Formula; Symmetry; System; Functional; Remark; Result; expt.
orthorhombic VCoSi; Pnma, no. 62; -; DFT-r2SCAN; -; calculated E_g (direct) 0.18 eV; -
monoclinic AgCuGa₂Te₂Se₂; C2, no. 5; -; r²SCAN+rVV10; the crystal is unstable; negative of the reaction energy for O₂ uptake 6.08 eV per molecule; -
monoclinic P₄N₄F₈; P2₁/c, no. 14; -; diffusion Monte Carlo on cohesion (with LDA's fixed nodes, against r²SCAN+rVV10); -; diffusion Monte Carlo correction to the cohesive energy -0.11 eV per atom; -
raspite (lead tungstate); P2₁/c, no. 14; -; r²SCAN+U; -; bulk modulus K 60 GPa; PbWO4 (I41/a): bulk modulus = 66 GPa (powder, equation of state fitted to measured pressure-volume data)
AlSiSe3; P-31m; -; DFT-HSE06; -; calculated E_g (direct) 2.98 eV; -
α-MnAs; P63/mmc; -; DFT-r2SCAN; -; "maximum on-site magnetic moment 3.73 μB; J_s 1.23 T; abs(P(E_F)) 8 %; energy gain of the FM state over the most stable alternative spin configuration 74.5 meV per magnetic atom"; ordered moment = 2.7 μB (NiAs type, powder, for Mn, 293 K, magnetic form factor extrapolated to zero scattering vector, neutron diffraction), saturation magnetisation = 0.842 T (298 K)
tetragonal ScMn₂Al₅; I4/mmm, no. 139; -; the RPA on formation and cohesion (on r²SCAN's orbitals); -; cohesive energy E_coh from ACFDT-RPA 3.48 eV per atom; -
orthorhombic MnFeGa; Pnma, no. 62; -; DFT-r2SCAN; -; "density 7.57 g/cm^3; formation energy with respect to competing phases 13 meV per atom; cohesive energy (E_coh) 3.74 eV per atom; density of states at the Fermi level 0.40 per eV per atom"; -
tetragonal MgPd₄Au₄; I4/mmm, no. 139; (411) face; DFT-r2SCAN; -; E_vac − E_F 4.88 eV; -
HfPdH; P4/nmm; -; the RPA on the volume (on r²SCAN's orbitals); -; volume in the random-phase approximation 12.54 Å³/atom; -
orthorhombic Ca₃GaAs₃; Pnma, no. 62; -; a photovoltaic cell's simulation (drift-diffusion, with HSE06's gap and AMSET on r²SCAN's bands); -; "PCE under the lamp 1.23 %; PV cell fill factor in lamplight 39 %; J_sc/P_in under the lamp 307 mA/W; Voc (lamp illumination) 0.10 V"; -
tetragonal lithium calcium germanate; I4̄2m, no. 121; -; DFT-HSE06; -; calculated band-gap energy 6.21 eV; -
orthorhombic Hf₂ZrN₄; Cmcm, no. 63; (001) face; r²SCAN+rVV10; may be polar; surface energy γ 2.23 J m-2; -
Sr3B2N4; Pm-3m; -; diffusion Monte Carlo on cohesion (with LDA's fixed nodes, against r²SCAN); -; diffusion Monte Carlo correction to the cohesive energy -0.08 eV per atom; -
β-Al2TiO5; Cmcm; -; DFT-r2SCAN; -; calculated E_g (direct) 3.72 eV; -
cubic Y₁₂Ni₆Pb; Im3̄, no. 204; (310) face; DFT-r2SCAN; -; surface energy γ 1.21 J m-2; -
monoclinic CsK(OH)₂; P2₁, no. 4; -; r²SCAN+rVV10; -; enthalpy of formation -1.46 eV per atom; -
rhombohedral aluminum monosulfide; R3m, no. 160; -; r²SCAN+rVV10; -; enthalpy of formation -1.01 eV per atom; -
tetragonal KAlTe₂; I4/mcm, no. 140; -; AFQMC on cohesion (with the RPA's size correction); -; "E_coh (AFQMC) 3.28 eV per atom; relative correlation contribution to the cohesive energy 39.6 %"; -
tetragonal Ba₂CuOsO₆; I4/mmm, no. 139; (213) face; DFT-r2SCAN; -; surface energy γ 0.67 J m-2; -
Ba2Sr(CO3)3; P63mc; -; DFT-HSE06; -; calculated E_g (direct) 6.12 eV; -
tetragonal LuIrPtSi₂; P4/nmm, no. 129; (103) face; DFT-r2SCAN; -; E_vac − E_F 4.42 eV; -
monoclinic Ta₂NbTe₆; C2/m, no. 12; -; r²SCAN+rVV10; -; "rigidity modulus 26 GPa; modulus of elasticity 65 GPa"; -
orthorhombic gallium antimonate; Cmmm, no. 65; -; the RPA on formation and cohesion (on r²SCAN's orbitals); -; "cohesive energy E_coh from ACFDT-RPA 4.37 eV per atom; energy of formation from the elements within the RPA -1.82 eV per atom"; -
spinel magnesium chromite; -; -; DFT-r2SCAN; -; "critical strain at the ideal tensile strength 28 %; ideal tensile strength along ⟨100⟩ 41.7 GPa"; -
monoclinic vanadium oxydifluoride; Cc, no. 9; -; r²SCAN+U; -; magnetic moment 0.00 Bohr magnetons per atom; -
tetragonal HfNi₂Al₅; I4/mmm, no. 139; -; r²SCAN+DMFT at 600 K with a fixed double counting, paramagnetic; -; "energy gap from paramagnetic DMFT 0.0 eV; DMFT quasiparticle mass enhancement m*/m_b 1.07; Sommerfeld coefficient γ per formula unit from DMFT 5.2 mJ/(mol K²); largest DMFT instantaneous local moment m_inst along the spin quantisation axis 0.89 μB; largest long-lived local moment along one axis in paramagnetic DMFT 0.04 μB"; -
Al11O15N; Cm; -; r²SCAN+rVV10; -; bulk modulus K 221 GPa; -
tetragonal BeSnSb₂; I4̄2d, no. 122; -; r²SCAN+rVV10; without spin-orbit coupling; calculated band-gap energy 0.23 eV; -
rhombohedral lithium tin trichloride; R3c, no. 161; -; the RPA on the volume (on r²SCAN's orbitals); -; volume in the random-phase approximation 24.52 Å³/atom; -
CoSbS; P213; -; r²SCAN+rVV10; the crystal is unstable; negative of the reaction energy for O₂ uptake 4.65 eV per molecule; -
cubic Li₃HgN; Pm3̄m, no. 221; -; DFT-r2SCAN; -; atomic volume 13.2 Å³/atom; -